Lu$_2$Zr$_3$O$_9$ (P-1) | r²SCAN | electronic permittivity 4.56 | lowest optical vibration at Γ 75 cm⁻¹ | highest vibration at Γ, with the longitudinal shift 698 cm⁻¹ | mean frequency of the polar vibrations 205 cm⁻¹
RbTlPb$_2$F$_6$ (Amm2) | r²SCAN | energy of formation -2.46 eV per atom
ordered Cs$_{0.5}$Rb$_{0.5}$BF$_4$ (R-3m) | r2SCAN, of the electrons alone, at long wavelengths | refractive index 1.356 | birefringence 0.004
YBeCl (P-3m1) | r2SCAN+rVV10 | volume 21.3 Å³ per atom
CsIBr$_2$ (Pnma), temperature: 300 | Boltzmann equation in r2SCAN+rVV10 | mean lattice thermal conductivity at 300 K by the Boltzmann equation in r2SCAN 0.28 W/(m K)
HgIr$_2$S$_4$ (Fd-3m) | r²SCAN | volume 19.2 Å³ per atom
PdTe$_4$Se$_3$ (R-3m) | r2SCAN+rVV10 | density 7.01 g/cm³ | energy above competing phases 92 meV/atom | cohesive energy 2.87 eV/atom | states at Fermi level 0.60 per eV per atom
TiMo$_2$ (I4/mmm) | GGA-PBEsol | logarithmic mean energy of the phonons that couple 22.5 meV | product of λ and the phonons' mean square energy 205 meV²
YSe$_2$S (Cmcm) | r2SCAN+rVV10, from the optical spectrum | plasma energy of the free electrons 7.11 eV
Hg$_3$Se$_2$Cl$_2$ (I2$_1$3) | r²SCAN | static permittivity 16.7
zinc-blende CdTe (F-43m) | r2SCAN+rVV10 | lowest optical vibration at Γ 140 cm⁻¹ | highest vibration at Γ, with the longitudinal shift 166 cm⁻¹
BaPd$_2$Bi$_2$ (P4/nmm) | r2SCAN+rVV10 | share of sunlight that a flat surface absorbs 43 % | plasmonic quality −ε1/ε2 at 1550 nm 0.84 | reflectance at 1550 nm 79 % | contrast of the reflectance between polarisations at 1550 nm 7 points
HgPt$_4$S$_5$ (C2/c) | r2SCAN+rVV10 | net moment 0.00 μB per atom
BaMg3Al2 (P6/mmm), wavelength: 250, thickness: 10 | GGA-PBEsol | yellowness b* -3 | chroma C* 3 | share of sunlight that a flat surface absorbs 30 % | transmittance of daylight through a film 10 nm thick 21 % | width of the hyperbolic range of photon energy 0.00 eV | contrast of the reflectance between polarisations at 250 nm 1 points
BaRhSn$_2$Sb (I4mm) | GGA-PBEsol | volume 26.0 Å³ per atom
TiMo2C (I4/mmm) | GGA-PBE | net moment 0.00 μB per atom
BaIr$_2$C (P4/mmm) | r²SCAN | density 10.63 g/cm³ | cohesive energy 6.11 eV/atom | states at Fermi level 0.42 per eV per atom
CsSnF$_3$ (R3c) | the Bethe-Salpeter equation (on r2SCAN's bands) | binding energy of the lowest singlet exciton by the Bethe-Salpeter equation 0.974 eV | height of the first bright exciton above the lowest singlet 0.000 meV | total oscillator strength of the first bright exciton 5.79 per nm³ | height of the lowest singlet exciton above the lowest triplet 988.7 meV
LiGaRh4O8 (F-43m) | r²SCAN | energy of formation -1.26 eV per atom
TlVO$_3$ (R-3) | r2SCAN+rVV10 | energy of formation -2.08 eV per atom
Ti3Mo2Si3C (P63/mcm) | r2SCAN, at 300 K with vibrations | volume at 300 K with vibrations by r2SCAN 13.65 Å³ per atom
LiPdF$_2$ (R-3m), compare: mixture | LDA against the same mixture | energy in LDA above the mixture of its competing phases -29 meV per atom
Sr$_2$ThMn$_2$As$_4$ (C2/m) | HSE | theoretical band gap 0.72 eV
Rb$_2$NaYCl$_6$ (Fm-3m) | the Bethe-Salpeter equation (on r2SCAN's bands) | binding energy of the lowest singlet exciton by the Bethe-Salpeter equation 1.912 eV | height of the first bright exciton above the lowest singlet 418 meV | total oscillator strength of the first bright exciton 2.88 per nm³ | best-polarised oscillator strength of the first bright exciton 2.9 per nm³ | height of the lowest singlet exciton above the lowest triplet 196.6 meV
Sr3P4 (Fdd2) | r²SCAN | density 3.51 g/cm³ | energy above competing phases -16 meV/atom | cohesive energy 3.85 eV/atom
NaTl$_2$Sn (I4/mmm) | r²SCAN | net moment 0.00 μB per atom
Cd$_2$SeI$_2$ (R-3m) | r2SCAN+rVV10 with independent particles and r2SCAN+rVV10's gap, where absorption reaches 1 per μm (remark: by direct transitions alone, 0.39 eV above the indirect gap) | photon energy at which absorption reaches 1 per μm 1.82 eV
SrGeSeS (P2$_1$/c) | r2SCAN+rVV10 | net moment 0.00 μB per atom
Sr$_2$Si$_2$I (P6$_3$/mmc) | r2SCAN+rVV10 | net moment 0.00 μB per atom
rock-salt ScSb | r²SCAN | energy of formation -1.12 eV per atom [experiment: formation enthalpy -224 kJ/mol (298 K, direct synthesis calorimetry)]
RbAg$_3$S$_2$ (P-3m1) | DD-r2SCANH with spin-orbit coupling | theoretical band gap 3.19 eV
Sc2TcAg2 (I4/mmm) | GGA-PBEsol | volume 17.4 Å³ per atom